{"compound": "CaCuO7P2", "space_group": "No. 14", "method": "r2SCAN meta-GGA", "remark": "in its own antiferromagnetic order", "net magnetic moment μ [Bohr magnetons per atom]": 0.00}
{"compound": "B2 TmZn", "method": "HSE06 hybrid DFT", "C33 [GPa]": 102, "C44 [GPa]": 57.6, "C66 [GPa]": 57.6, "experiment": "C44 52.2 GPa (300 K)"}